First-principles data

| Compound | Space group | System | Method | Remark | Result | measured |
|---|---|---|---|---|---|---|
| W2Mo2S5Se3 | - | sheet, +2.4% uniaxial strain in its plane, at right angles to a shortest lattice vector | Stillinger-Weber (force field) | - | energy relative to the unstrained structure 5.579 meV per atom; uniaxial stress (tension positive) 2.503 N/m | - |
| CsFeS<sub>2</sub> | Immm, no. 71 | +1% uniaxial deformation along [010] | DFT (PBE) | doubtful: it relaxed to a cell whose proportions differ from the given one's by over 8% | directionally averaged hole effective mass (harmonic mean) 1.861 m₀; largest atomic spin magnetic moment 2.692 μB; energy relative to the unstrained structure 0.276 meV per atom; axial stress under uniaxial loading (tensile positive) 0.291 GPa | - |
| MnTe | R-3m, no. 166 | - | DFT (PBEsol) | - | volume per atom 22.7 Å³ per atom | MnTe (P63/mmc): volume = 25.20 Å³/atom (diffraction) |
| Cd<sub>6</sub>SSe<sub>5</sub> | P3m1, no. 156 | - | DFT (r2SCAN) | - | computed minimum vertical band gap 1.117 eV | - |
| SnSi<sub>2</sub> | P3m1, no. 156 | - | GFN1-xTB (tight binding) | - | volume per atom 25.4 Å³ per atom | - |
| BaPSe<sub>3</sub> | P2<sub>1</sub>/c, no. 14 | +1.6% uniaxial deformation along [001] | PET-OMat-S (machine-learned potential) | - | energy relative to the unstrained structure 0.951 meV per atom; axial stress under uniaxial loading (tensile positive) 0.581 GPa | - |
| CoPd | P4/mmm | - | revPBE | - | net spin moment 1.12 μ_B/atom | CoPd (Fm-3m): saturation moment per atom = 1.16 μB (extrapolated to 0 K and infinite field, magnetic induction) |
| MnP-type NiSi | Pnma | +1.2% biaxial strain in the (001) plane | DFT-LDA | - | density of electronic states g(E) within roughly 0.2 eV on either side of the Fermi level 0.245 states/eV per atom; energy relative to the unstrained structure 3.184 meV per atom; mean in-plane stress (negative in compression) 3.623 GPa | - |
| ordered Hf<sub>0.75</sub>Zr<sub>0.25</sub>O<sub>2</sub> | P-43m, no. 215 | - | SevenNet-l3i5 (machine-learned potential) | - | volume per atom 11.2 Å³ per atom | - |
| ordered Sn<sub>0.5</sub>Ge<sub>0.25</sub>Si<sub>0.25</sub>O<sub>2</sub> | P2/m, no. 10 | -2% biaxial strain parallel to (001) | MACE-MPA-0 (machine-learned potential) | - | energy relative to the unstrained structure 8.507 meV per atom; mean in-plane stress (negative in compression) -6.411 GPa | - |
| Ho<sub>3</sub>Co<sub>2</sub>Ga<sub>6</sub> | Pmmn, no. 59 | - | DFT (PBE) | - | formation energy -0.46 eV per atom | - |
| CsBaBr<sub>3</sub> | Pnma, no. 62 | keeping the CsPbBr<sub>3</sub> lattice | DFT (PBEsol) | - | computed minimum vertical band gap 4.158 eV | - |
| w-BN | P6<sub>3</sub>mc, no. 186 | -1.5% uniaxial deformation along [0001] | non-SCC DFTB (tight binding) | - | computed energy band gap 8.70 eV | unstrained BN (hexagonal, P63/mmc): band gap = 5.95 eV (single crystal, direct) |
| ordered Tl<sub>2</sub>CTe<sub>0.5</sub>Se<sub>0.25</sub>S<sub>0.25</sub> | R3m, no. 160 | +1% biaxial strain parallel to (11-20) | DFT (PBEsol) | - | energy relative to the unstrained structure 1.149 meV per atom; mean in-plane stress (negative in compression) 0.754 GPa | - |
| fluorite-type MgF<sub>2</sub> | - | - | PET-MAD-S 1.6+D3(BJ) (machine-learned potential) | - | VRH shear modulus G 42.58 GPa; Young's modulus E in the Hill approximation 114.6 GPa; C<sub>11</sub> 314.5 GPa; C<sub>12</sub> 29.13 GPa; C<sub>44</sub> 12.93 GPa | MgF2 (P42/mnm): shear modulus = 53.9 GPa; MgF2 (tetragonal, P42/mnm): Young's modulus = 138.5 GPa |
| orthorhombic tridymite (SiO<sub>2</sub>) | C222<sub>1</sub>, no. 20 | +4.5% uniaxial deformation along [010] | revPBE | - | electron band mass 0.56 m₀ | SiO2 (amorphous): electron mass = 0.5 m_e (film, tunnelling effective mass, thermally grown thin oxide, Fowler-Nordheim tunnelling) |